Calculated properties

[r2SCAN meta-GGA] Bi12SiO20 (I23): volume per atom = 16 Å^3/atom; vs expt.: volume 15.63 Å³/atom (diffraction)
[r2SCAN meta-GGA] Hf2SnC (R-3m): volume per atom = 18 Å^3/atom
[r2SCAN meta-GGA] Li5O2F3 (R3m): volume per atom = 8 Å^3/atom
[r2SCAN meta-GGA] Nb9Ca3Ba5O27 (Cmm2): volume per atom = 14 Å^3/atom
[r2SCAN meta-GGA] Pt2CaSi (P6222): volume per atom = 19 Å^3/atom
[r²SCAN+rVV10] Hg6GeSe (P3m1): volume per atom = 26 Å^3/atom
[DFT (PBE)] NiTa2S5 (Cmcm): volume per atom = 23 Å^3/atom
[r2SCAN meta-GGA] YKGe4 (R-3m): volume per atom = 25 Å^3/atom
[r2SCAN meta-GGA] KBiF6 (R-3): volume per atom = 19 Å^3/atom; vs expt.: KBiF6 (P-4c2): volume 17.33 Å³/atom (diffraction)
[r²SCAN+rVV10] K6SiO4Br2 (F-43m): volume per atom = 25 Å^3/atom
[r2SCAN meta-GGA] AgNa3O (Pm-3m): volume per atom = 19 Å^3/atom
[r²SCAN+rVV10] Al3La (Pm-3m), no spin: volume per atom = 22 Å^3/atom
[r²SCAN+rVV10] ZnNa2H4 (I4/mmm): volume per atom = 11 Å^3/atom
[DFT (PBE)] InIrSc2 (Fm-3m): volume per atom = 19 Å^3/atom
[r2SCAN meta-GGA] Zn9Mo (R3m): volume per atom = 14 Å^3/atom
[r2SCAN meta-GGA] PaYBa2O6 (R-3): volume per atom = 17 Å^3/atom